DFT results

When triclinic C₉H₃BCl₄F₂N₂ in P1̄ (at 3 GPa) is calculated with r²SCAN+D4, the average electron effective mass is 2.22 mₑ.

When tetragonal PbGe₄SiN₈ in I4̄ (+1.6% uniaxial strain along [001]) is calculated with HSE06, the calculated minimum direct band gap is 2.743 eV, the strain-induced change in total energy is 1.453 meV atom⁻¹ and the stress along the uniaxial loading direction (positive for tension) is 2.615 GPa.

We ran PBE0 on orthorhombic In₃AlSbP₂As in Ima2 (-1% biaxial strain in the (001) plane) and found that its calculated E_g is 1.39 eV.

When orthorhombic TiOCl in Pmmn (-0.75% uniaxial strain along [010]) is calculated with r²SCAN+D3(BJ), the volume is 16.0 Å³/atom. Measurements on unstrained TiOCl (Pmmn) find a volume of 17.14 Å³/atom (diffraction).